Calculated properties

## TaNbRu6 (P4/mmm)
PBEsol results
lattice parameter a: 3.859 Å
cell parameter along the c axis: 7.678 Å

## SrCaSi (Pnma), (001) surface, 9.1 Å film
HSE06 results
calculated min. direct gap: 0.590 eV

## CaBe2Ge2-type LaNi2As2
r2SCAN+rVV10 results
DOS near E_F (about ±0.2 eV): 0.402 states/eV per atom

## K2 Nb1 O6 Ta1 (Fm-3m), neutral Ta antisite on the Nb site (Ta_Nb), vs. pure elements, 40 atoms/cell
PBE results
remark: doubtful: it includes the strain energy of another functional's geometry
E_form: -0.77 eV

## (1 1 1)-oriented Ru surface (Fm-3m), film 8.8 angstroms in thickness
LDA results
calculated VBM–CBM gap: 0.00 eV
experiment: bulk Ru (hexagonal, P63/mmc): band gap = 0 eV (a metal, no gap)

## Ta2WPtSi3Ge (Pm)
PET-OMat-S (machine-learned potential) results
volume: 15.5 Å^3/atom

## bütschliite K2CaC2O6, Ba substitutional on K (Ba_K), 1 of 8 replaced
PBE results
lattice parameter a: 5.452 Å
avg. dopant–NN distance (12 neighbors): 2.951 Å
ΔV/V (per-atom volumes): 1.584 %

## (11-20)-oriented Ca2 N1 surface (R-3m), film 3.6 angstroms in thickness
PBE results
remark: doubtful
work function Φ: 2.09 eV
experiment: Ca2 N1 (R-3m): work function = 2.6 eV (photoemission)